| formula | symmetry | case | experimental value | functional | average volume per atom [Å3/atom] |
|---|---|---|---|---|---|
| Al3Si | C2/m | no spin | - | r2SCAN meta-GGA | 17.5 |
| TiPd2Zn | Fm-3m | - | - | DFT (PBEsol) | 14.4 |
| orthorhombic IrMg2O4 | Imma, #74 | - | - | r2SCAN meta-GGA | 11.0 |
| triclinic VSc2CoN4 | P1, #1 | - | - | r2SCAN meta-GGA | 10.4 |
| monoclinic Ga4SrO7 | C2/c, #15 | - | volume = 14.11 Å³/atom (diffraction) | r2SCAN meta-GGA | 14.2 |
| orthorhombic Ga5Ru6Nb | Cmmm, #65 | - | - | r2SCAN meta-GGA | 13.8 |
| orthorhombic BaC2 | Cmcm, #63 | - | - | r2SCAN meta-GGA | 17.6 |
| monoclinic Al2Co2Si3 | C2/m, #12 | - | - | r2SCAN meta-GGA | 13.8 |
| tetragonal SnMg3P2Se2 | P-4m2, #115 | - | - | r2SCAN+rVV10 | 25.3 |
| monoclinic V2NbCrLi2O8 | C2/c, #15 | - | - | r2SCAN+U | 10.7 |
| monoclinic La2Sr2O5 | P2_1/m, #11 | - | - | r2SCAN meta-GGA | 17.2 |
| monoclinic Pd11Si4F4 | P2_1, #4 | NSP calculation | - | r2SCAN meta-GGA | 17.3 |